formula, symmetry, system, lab value, method, remark, result
Nb3Te2 (niobium telluride), I4/mmm, (001) face, -, r2SCAN+D3, -, surface formation energy 0.3 J/m2
ThTaC2, Pnma, -, -, r2SCAN, -, G 120 GPa; Young modulus 302 GPa
Ru16GaSi15 (ruthenium gallium silicide), Fm-3m, (110) face, -, r2SCAN, -, surface formation energy 1.8 J/m2
Ti8N5 (titanium nitride), C2/m, -, -, r2SCAN, -, area-weighted mean surface energy from the Wulff construction 1.87 J/m2; proportion of the equilibrium particle surface occupied by the dominant facet type 63 %; flatness of the equilibrium crystal shape 1.022; elongation of the equilibrium crystal shape 1.03; equilibrium crystal shape (ECS) sphericity Ψ 0.83; energy of formation for a particle 5 nanometres in size -1.415 eV atom⁻¹
Mo2IrB2 (molybdenum iridium boride), Pnnm, -, volume 11.20 Å³/atom (diffraction), r2SCAN, -, average volume per atom 11 Å3/atom
CaPt3O6 (calcium platinum oxide), Cmmm, -, -, DD-r2SCANH with spin-orbit coupling, -, calculated band gap 0.8 eV
ScWN3 (scandium tungsten nitride), R3c, Cd at an interstitial site, -, r2SCAN, "with one Sc atom pushed out of its site, with the framework broken", interstitial cadmium binding energy -3.50 eV
Cu2HgO4 (copper mercury oxide), P-1, -, -, r2SCAN, -, average volume per atom 13 Å3/atom
VW, Cmmm, (111) surface, -, the study of adsorption in HSE06+D4 (starting from r2SCAN's structures), -, CO adsorption energy (HSE06+D4) -2.90 eV
Sn3Se4 (tin selenide), R-3m, -, -, r2SCAN+rVV10, -, G 14 GPa; Young modulus 37 GPa
MgCu4In intermetallic, F-43m, -, -, PBEsol, -, mass density 7.75 g/cm3; DOS at the Fermi level 0.45 per eV per atom
Y3In, P63/mmc, -, -, r2SCAN+rVV10, -, magnetic moment per atom 0.5 μ_B/atom
ScCu3Al2 intermetallic, P6_3/mmc, -, -, r2SCAN, -, bulk modulus K 118 GPa
PtAu2Sn4, C2/m, -, -, r2SCAN+rVV10, -, bulk modulus K 93 GPa
Hf3AlC2 MAX phase, P6_3/mmc, interstitial Al, -, r2SCAN, -, interstitial aluminum binding energy 0.30 eV; insertion voltage V_ins (one Al atom added) 0.10 V; effective volume of one added aluminum atom 6.9 Å³; Al-induced change in net cell magnetic moment (one atom added) 0.00 μB
Ba2 Ge2 O1 Sc2, I4/mmm, -, -, r2SCAN+rVV10, -, average volume per atom 24 Å3/atom